Calculated properties

Q: What does DFT (PBE) give for VAlZn4O8 (P2/m, No. 10) (+2.4% uniaxial deformation along [001])?
A: The volume is 10.6 Å³/atom.

Task: estimate the PET-OMat-S (machine-learned potential) result for FeNi3 (P4/mmm).
Answer: volume 11.0 Å³/atom
When FeNi3 (Pm-3m) is measured, the volume is 11.14 Å³/atom (diffraction).

Q: What does DFT-LDA give for Al2SeS (P-6m2, No. 187)?
A: The volume is 22.4 Å³/atom.

Q: What does DFT-LDA give for Ga7InSb8 (P3m1, No. 156)?
A: The volume is 28.5 Å³/atom.

Task: estimate the PET-MAD-S 1.6 (machine-learned potential) result for AlSbP2F2 (P2/m).
Answer: volume 19.2 Å³/atom

Task: estimate the RPBE result for SnGe (F-43m).
Answer: volume 31.1 Å³/atom

Q: What does Stillinger-Weber (force field) give for CdHgSe2 (P3m1, No. 156) (at a pressure of 1 GPa)?
A: The volume is 27.4 Å³/atom.

Task: estimate the DFT (PBEsol) result for potassium niobium oxide (KNbO3) (R-3, No. 148).
Answer: volume 15.0 Å³/atom
In experiments on KNbO3 (P4mm), the volume is 12.98 Å³/atom (diffraction).

Task: estimate the PBE+D3 result for wurtzite ZnO (P63mc) (-0.75% uniaxial strain along [11-20]).
Answer: volume 12.2 Å³/atom
In experiments on unstrained ZnO (P63mc), the volume is 11.90 Å³/atom (293 K, diffraction).

Q: What does DFT-LDA give for SiSe2 (Ibam) (remark: doubtful: it relaxed to a cell whose proportions differ from the given one's by over 8%)?
A: The volume is 25.8 Å³/atom.
When it is measured, the volume is 28.25 Å³/atom (diffraction).

Task: estimate the PET-MAD-S 1.6 (machine-learned potential) result for GaSc3O6 (R3, No. 146).
Answer: volume 11.2 Å³/atom

Task: estimate the DFT-LDA result for InAl3N4 (Pm-3m, No. 221).
Answer: volume 9.4 Å³/atom